Simulation summary

Ge2Bi2Te5 (space group Cm) by PBE → cell volume per atom 33.8 Å^3/atom
cobalt nickel silicide (CoNiSi4) (space group C2/m, #12), (010)-plane biaxial strain: -3% by PBE → cell volume per atom 12.5 Å^3/atom
rock-salt RbI (space group Fm-3m, #225), at p = 3 GPa by PBEsol → cell volume per atom 40.8 Å^3/atom [experiment: RbI (Fm-3m) at ambient pressure: volume = 49.21 Å³/atom (diffraction)]
HfTeSe (space group P-3m1, #164) by optB88-vdW → cell volume per atom 28.3 Å^3/atom
h-MgO (space group P6_3/mmc, #194) by rSCAN → cell volume per atom 10.9 Å^3/atom [experiment: MgO (Fm-3m): volume = 9.44 Å³/atom (diffraction)]
ordered In0.2Ga0.8As0.2Sb0.8 (space group R3m, #160), (11-20)-plane biaxial strain: +1% by PBE → cell volume per atom 30.4 Å^3/atom
yttrium iron cobalt carbide (YFeCo3C) (space group P6/mmm, #191) by PBE → cell volume per atom 12.2 Å^3/atom
cubic CsPbBr3 (space group Pm-3m, #221) by PBE → cell volume per atom 43.4 Å^3/atom [experiment: volume = 40.45 Å³/atom (diffraction)]
lanthanum yttrium lutetium oxide (LaYLu2O6) (space group Pm, #6), uniaxial strain ε = +1% along [100] by PET-OMAD-S (machine-learned potential) → cell volume per atom 13.9 Å^3/atom
InAlO3 (space group R3m), -0.75% biaxial strain in the (10-10) plane by PBEsol → cell volume per atom 11.0 Å^3/atom
CdCl2-type NiCl2 (space group R-3m), at 3 GPa by LDA → cell volume per atom 16.8 Å^3/atom [experiment: NiCl2 (R-3m) at ambient pressure: volume = 20.31 Å³/atom (diffraction)]
Mg2SiGeN4 (space group Pc), +1.5% biaxial strain in the (010) plane by MACE-MPA-0 (machine-learned potential) → cell volume per atom 11.7 Å^3/atom
Zr-Au-In compound Zr2Au3In3 (space group Amm2, #38) by SevenNet-l3i5 (machine-learned potential) → cell volume per atom 20.5 Å^3/atom
zirconium tantalum carbide (ZrTaC2) (space group R-3m, #166) by LDA → cell volume per atom 11.6 Å^3/atom
Al3As2Sb (space group P3m1), -1% biaxial strain in the (0001) plane by r2SCAN → cell volume per atom 24.6 Å^3/atom
tungsten tin sulfide (WSnS4) (space group Imma, #74), (001)-plane biaxial strain: -3% by PBEsol → cell volume per atom 21.5 Å^3/atom